First-principles data

- cubic ordered Mo0.25W0.75 [Fm-3m, cubic]: PW91 mean atomic volume 16 Å3/atom
- orthorhombic Ti5Mo2C3N4 [Imm2, orthorhombic], (100)-plane biaxial strain: +3%: GGA-PBEsol mean atomic volume 10 Å3/atom
- cubic Cs2PdF6 [Fm-3m, cubic], uniaxial [111] strain of +2%: GGA-PBEsol mean atomic volume 20 Å3/atom; vs observed: unstrained Cs2PdF6 (Fm-3m): volume 20.25 Å³/atom (diffraction)
- tetragonal ordered SrZr0.5Hf0.5O3 [P4/mmm, tetragonal], at 8 GPa: GGA-PBEsol mean atomic volume 13 Å3/atom
- tetragonal FeCo7 [P4/mmm, tetragonal]: GGA-PBE mean atomic volume 11 Å3/atom
- ScAu2 [P6/mmm], at 3 GPa: GGA-PBEsol mean atomic volume 18 Å3/atom
- orthorhombic TaWMo2P4 [Pmm2, orthorhombic]: GGA-PBE mean atomic volume 15 Å3/atom
- Ge4Si [C2/m]: PET-OMat-S (machine-learned potential) mean atomic volume 23 Å3/atom
- TaTe2 [P63/mmc]: LDA mean atomic volume 25 Å3/atom; vs observed: TaTe2 (C2/m): volume 26.32 Å³/atom (diffraction)
- rhombohedral Sb2Te3 [R-3m, rhombohedral]: LDA mean atomic volume 31 Å3/atom; vs observed: volume 31.24 Å³/atom (diffraction)
- CoCuAl6 [P-6m2]: LDA mean atomic volume 14 Å3/atom
- cubic SrSi2: MACE-MPA-0 (machine-learned potential) mean atomic volume 23 Å3/atom; vs observed: volume 23.26 Å³/atom (diffraction)
- AgCrS2 [R3m]: MACE-MPA-0 (machine-learned potential) mean atomic volume 19 Å3/atom; vs observed: volume 17.93 Å³/atom (4 K, diffraction)
- B2 WMo [Pm-3m], started as P4/mmm: GGA-PBEsol mean atomic volume 15 Å3/atom
- Pb3GeSn2 [P3m1]: r²SCAN mean atomic volume 36 Å3/atom
- trigonal TaMoS3Se [P3m1, trigonal], (0001)-plane biaxial strain: +0.5%: r2SCAN+D3(BJ) mean atomic volume 19 Å3/atom
- rhombohedral ordered Ge0.4Si0.6 [R3m, rhombohedral], (0001)-plane biaxial strain: -2.4%: MACE-MPA-0 (machine-learned potential) mean atomic volume 21 Å3/atom
- Sn3Ge2 [P4/mbm]: GGA-PBE mean atomic volume 24 Å3/atom
- tetragonal CrTiN2 [P4/mmm, tetragonal], uniaxial [001] strain of +1.2%: r²SCAN mean atomic volume 9 Å3/atom
- tetragonal Co2Ag [I4/mmm, tetragonal], (001)-plane biaxial strain: -2.4%: EAM (force field) mean atomic volume 13 Å3/atom
- rhombohedral Hf2Ta2NbC5 [R-3m, rhombohedral]: SevenNet-l3i5 (machine-learned potential) mean atomic volume 12 Å3/atom
- rhombohedral ordered Hf0.6Ti0.4N [R-3m, rhombohedral], uniaxial [0001] strain of -2%: PET-OMAD-S (machine-learned potential) mean atomic volume 10 Å3/atom
- rock-salt SrTe [Fm-3m], -1% uniaxial strain along [111]: GGA-PBEsol mean atomic volume 36 Å3/atom
- cubic BaB6 [Pm-3m, cubic], (111)-plane biaxial strain: -1.5%: revPBE+D3(BJ) mean atomic volume 11 Å3/atom; vs observed: unstrained BaB6 (Pm-3m): volume 11.11 Å³/atom (diffraction)